Simulation summary

NaLaVO4 (space group P4/nmm) by HSE06 (remark: not the ground state) → volume 12.8 Å³/atom
Ta2Nb2W4B3C (space group Cm) by PET-OMat-S (machine-learned potential) → volume 13.7 Å³/atom
BaRhO6I (space group P312) by r2SCAN+D3(BJ) → volume 15.2 Å³/atom
LuTaS4 (space group C2/c) by r2SCAN → volume 21.0 Å³/atom
La3PdAl3Si2 (space group P-62m) by HSE03 → volume 22.1 Å³/atom
BaAlP2O8 (space group P-3m1) by PBEsol → volume 13.4 Å³/atom
BaMgTe2 (space group R-3m) by HSE06 → volume 34.0 Å³/atom
AgHg2ScSe3S (space group Cm) by HSE06 → volume 27.7 Å³/atom
Ti2Zn (space group P-62m) by HSE06 (remark: doubtful: it relaxed to a cell whose proportions differ from the given one's by over 8%) → volume 16.5 Å³/atom
ordered Ga0.25Al0.75P0.25As0.75 (space group Pm) by PET-OMAD-S (machine-learned potential) → volume 22.2 Å³/atom
RbScO2 (space group P4/nmm), under an applied pressure of 3 GPa by r2SCAN+D3(BJ) → volume 16.6 Å³/atom; vs experiment: RbScO2 (P63/mmc) at ambient pressure: volume = 14.63 Å³/atom (diffraction)
In3BN2P2 (space group P-4m2) by r2SCAN-L → volume 16.9 Å³/atom
Y3Si2 (space group P4/mbm) by LDA → volume 22.3 Å³/atom
cinnabar-type CdTe by PBEsol → volume 30.5 Å³/atom; vs experiment: CdTe (F-43m): volume = 34.01 Å³/atom (diffraction)
ZrTiPd (space group P4/nmm) by HSE03 → volume 17.9 Å³/atom
GeSi3 (space group P2/m) by LDA → volume 20.3 Å³/atom
NbMoSe3Te (space group P3m1), -3% biaxial strain in the (0001) plane by rVV10 → volume 22.3 Å³/atom
RbKMgO2 (space group I4mm) by MACE-MPA-0 (machine-learned potential) → volume 23.9 Å³/atom
Ta2Al (space group Fmmm) by r2SCAN → volume 17.2 Å³/atom
CuBS2 (space group I-42d) by PET-MAD-S 1.6+D3(BJ) (machine-learned potential) → volume 13.9 Å³/atom
wurtzite-derived Zn2PN3, uniaxial strain ∥ [100]: -2% by LDA → volume 10.1 Å³/atom
tetragonal BaO2 (space group I4/mmm) by PBEsol → volume 16.0 Å³/atom; vs experiment: volume = 16.52 Å³/atom (diffraction)
Re4CoNiSn6 (space group Immm) by HSE03 → volume 19.2 Å³/atom
MgHfSiO5 (space group Cc) by r2SCAN+D3(BJ)-ATM → volume 12.1 Å³/atom